Computed values

DFT (PBEsol) predicts that Li2 Na2 O4 Zr1 [C2/m, no. 12] has an average volume per atom of 12 Å^3/atom.

r²SCAN+rVV10 gives Ge1 Ni2 Sc2 [Immm, no. 71] ((010) biaxial strain, ε = +3%) an average volume per atom of 16 Å^3/atom.

DFT (PBEsol) gives CsLuTeSe [R3m] an average volume per atom of 33 Å^3/atom.

HISS+SOC predicts that ordered Zn0.5Cd0.5Se0.25Te0.75 [Amm2, no. 38] has an average volume per atom of 30 Å^3/atom.

DFT (PBEsol) predicts that Be1 Cd1 S1 Se1 [Pmc21, no. 26] has an average volume per atom of 20 Å^3/atom.

DFT (PBEsol) predicts that Pd1 Ru1 Si2 [P4/mmm, no. 123] has an average volume per atom of 13 Å^3/atom.

r²SCAN+SOC predicts that ZnSnBi2 [I-42d] (-0.75% uniaxial strain along [001]) has an average volume per atom of 35 Å^3/atom.

DFT (PBEsol) gives S1 Zr2 [P63/mmc, no. 194] an average volume per atom of 20 Å^3/atom.

r2SCAN meta-GGA predicts that Al4 Au1 Ca2 Pt5 [Cmmm, no. 65] has an average volume per atom of 18 Å^3/atom.

vdW-DF3-opt2 gives ordered Hf0.5Zr0.5S0.5SeTe0.5 [P1, no. 1] an average volume per atom of 26 Å^3/atom.

r2SCAN meta-GGA gives Ca6 O2 Se3 [C2/m, no. 12] an average volume per atom of 23 Å^3/atom.

DFT (PBEsol) predicts that Ba3 In2 O6 [I4/mmm, no. 139] ((110) biaxial strain, ε = +2%) has an average volume per atom of 18 Å^3/atom. When unstrained Ba3 In2 O6 (I4/mmm) is measured, the volume is 17.33 Å³/atom (diffraction).